First-principles data

MACE-MPA-0 (machine-learned potential) predicts that rhombohedral Rb2KCu3Sb2 [R-3m] has a cell volume per atom of 31.2 A^3/atom.
rigid-ion Morse (force field) gives orthorhombic ordered Sn0.75Ge0.25O2 [Immm] ((001) biaxial strain, ε = -1.6%) a cell volume per atom of 11.0 A^3/atom.
GGA-PBEsol gives monoclinic Ti3N2O [C2/m] a cell volume per atom of 9.4 A^3/atom.
r²SCAN gives trigonal CaSn2S3 [P-3m1] (under 4.5 GPa) a cell volume per atom of 22.9 A^3/atom.
HSE gives trigonal Sc2In3AlN6 [P3m1] ((0001) biaxial strain, ε = +2.4%) a cell volume per atom of 11.8 A^3/atom.
GGA-PBEsol gives LaSrO2Br [I4mm] a cell volume per atom of 22.0 A^3/atom.
In the lab, Au (Fm-3m) shows a volume of 16.88 Å³/atom (293 K, diffraction). SevenNet-l3i5 (machine-learned potential) gives tetragonal Au [I4/mmm] a cell volume per atom of 18.5 A^3/atom.
PET-OMat-S (machine-learned potential) predicts that monoclinic Ag2CdSnSTe3 [Cc] has a cell volume per atom of 32.2 A^3/atom.
SOGGA gives orthorhombic Li3NbS2Se2 [Cmm2] a cell volume per atom of 28.1 A^3/atom.
SevenNet-l3i5 (machine-learned potential) gives monoclinic ordered Cs0.5Rb0.5O [C2/c] a cell volume per atom of 24.9 A^3/atom.
GGA-PBEsol gives CaCdPH [P63mc] a cell volume per atom of 18.3 A^3/atom.
OFR2 gives Y2Sc2O [P4/mmm] (at 8 GPa) a cell volume per atom of 19.4 A^3/atom.